We ran DFT (PBEsol) on gamma-MgH₂ [No. 60] and found that its formation energy is -0.21 eV/atom. In experiments on MgH2 (P42/mnm), the formation enthalpy is -75.3 kJ/mol (298.15 K).
We ran DFT (r2SCAN) on LaOs2B2 [Fddd] and found that its formation energy is -0.52 eV/atom.
We ran r2SCAN+rVV10 on ThCu₂Sn₂ [No. 139] (non-spin-polarized) and found that its formation energy is -0.33 eV/atom.
We ran DFT (r2SCAN) on V₃B₅As [No. 164] and found that its formation energy is -0.69 eV/atom.
When A15 Nb₃Sn [No. 223] is calculated with DFT (r2SCAN), the formation energy is -0.23 eV/atom. As measured, NbSn0.3333 (alloy, Pm-3n) has a formation enthalpy of -21.59 kJ/mol (298 K, Knudsen effusion mass spectrometry at high temperature).
When HgCl₂ [No. 12] is calculated with r2SCAN+D4, the formation energy is -0.83 eV/atom. Measurements on HgCl2 (Pnma) find a formation enthalpy of -230.3 kJ/mol (298 K).
When YScNi [No. 189] is calculated with BEEF-vdW, the formation energy is -0.34 eV/atom.
When CaIr2B2 [Fddd] is calculated with DFT (r2SCAN), the formation energy is -0.78 eV/atom.
We ran r2SCAN+rVV10 on BaCu [R-3m] and found that its formation energy is -0.02 eV/atom.
When Mo5SiSb2 [I4/mcm] is calculated with DFT (r2SCAN), the formation energy is 0.09 eV/atom.
When Sc₃BBi [No. 221] is calculated with r2SCAN+rVV10, the formation energy is -0.67 eV/atom.
We ran DFT (PBE) on Cs₂Ba₈Pt₃Au₇ [No. 38] and found that its formation energy is -0.66 eV/atom.
We ran DFT (r2SCAN) on Ca₂GeSiN₄ [No. 82] and found that its formation energy is -1.11 eV/atom.
When RhCuSn [No. 194] is calculated with DFT (r2SCAN), the formation energy is -0.17 eV/atom.
We ran DFT (r2SCAN) on RbCuH₂ [No. 166] and found that its formation energy is -0.01 eV/atom.
When PdGe2Te3Se [R-3m] is calculated with DFT (r2SCAN), the formation energy is -0.18 eV/atom.
We ran DFT (r2SCAN) on TlCuSc2Se4 [R3m] and found that its formation energy is -1.36 eV/atom.
When CsRh₂Pb₂ [No. 139] is calculated with DFT (PBE), the formation energy is -0.04 eV/atom.
When La₂Zr₂O₇ [No. 227] is calculated with DFT (r2SCAN), the formation energy is -3.80 eV/atom. Experiment gives La2Zr2O7 (Fd-3m) a formation enthalpy of -4102 kJ/mol (powder, 298 K, high-temperature oxide melt drop solution calorimetry).
We ran DFT (r2SCAN) on gahnite (ZnAl₂O₄) and found that its formation energy is -2.90 eV/atom. In experiments on ZnAl2O4 (Fd-3m), the formation enthalpy is -493.6 kcal/mol (gahnite, 298 K).
We ran r2SCAN+rVV10 on Ta₃BBi [No. 63] (non-spin-polarized) and found that its formation energy is -0.31 eV/atom.
We ran DFT (r2SCAN) on Ba₄RhPdAg₂ [No. 6] and found that its formation energy is -0.33 eV/atom.
We ran DFT (r2SCAN) on Ba₂ScGaO₅ [No. 63] and found that its formation energy is -3.04 eV/atom.
When PrAlGe [I41md] is calculated with DFT (r2SCAN), the formation energy is -0.79 eV/atom.
We ran DFT (r2SCAN) on PrOs2B2 [Fddd] and found that its formation energy is -0.50 eV/atom.
When LiCu₄Cl₅ [No. 82] is calculated with r2SCAN+rVV10, the formation energy is -0.88 eV/atom.
When LaCo₂As₂ [No. 139] (non-spin-polarized) is calculated with DFT (r2SCAN), the formation energy is -0.70 eV/atom.
We ran DFT (r2SCAN) on YNb₃N₆ [No. 5] and found that its formation energy is -1.17 eV/atom.
When LaCuC [No. 12] is calculated with DFT (r2SCAN), the formation energy is -0.23 eV/atom.
We ran DFT (r2SCAN) on PON [I-4m2] and found that its formation energy is -1.26 eV/atom. Experimentally, PON (alloy, I-42d) has a formation enthalpy of -371.7 kJ/mol (298 K, high-temperature solution calorimetry in sodium molybdate melt).
When chalcopyrite BeSiN₂ is calculated with DFT (r2SCAN), the formation energy is -1.40 eV/atom.
We ran r2SCAN+rVV10 on Pt3B [Cmcm] (no spin) and found that its formation energy is -0.20 eV/atom.